{"compound": "GST124", "space_group": "R3m", "method": "r²SCAN+D4", "volume [Å³/atom]": 31.5}
{"compound": "Li₂AgBi intermetallic", "space_group": "F-43m", "method": "r²SCAN+rVV10", "volume [Å³/atom]": 19.3, "lab value": "volume 19.10 Å³/atom (diffraction)"}
{"compound": "Mn₃Ir₅ intermetallic", "space_group": "Cmmm", "method": "r2SCAN", "volume [Å³/atom]": 13.8}
{"compound": "alpha-ThSi2-type lanthanum digermanide", "method": "r2SCAN", "volume [Å³/atom]": 24.1}
{"compound": "rubidium indium telluride (RbInTe₂)", "space_group": "I4/mcm", "method": "r2SCAN", "volume [Å³/atom]": 37.4}
{"compound": "barium calcium nitride (BaCa₂N₂)", "space_group": "P-3m1", "method": "r²SCAN+rVV10", "volume [Å³/atom]": 19.8}
{"compound": "LiGeCl₃", "space_group": "R3c", "method": "r²SCAN+rVV10", "volume [Å³/atom]": 24.0}
{"compound": "BaSrMgWO₆", "space_group": "F-43m", "method": "r²SCAN+U", "volume [Å³/atom]": 12.9}
{"compound": "alpha-gadolinium molybdate", "method": "r²SCAN+U", "volume [Å³/atom]": 13.8, "lab value": "volume 13.74 Å³/atom (300 K, diffraction)"}
{"compound": "Na₂MgGeO₄", "space_group": "Pc", "method": "r2SCAN", "volume [Å³/atom]": 13.3}
{"compound": "D019 Fe₃Sn", "space_group": "P6₃/mmc", "method": "r2SCAN", "volume [Å³/atom]": 14.2, "lab value": "volume 13.98 Å³/atom (diffraction)"}
{"compound": "Pr2CuFeO6", "space_group": "P21/c", "method": "r²SCAN+U", "volume [Å³/atom]": 11.7}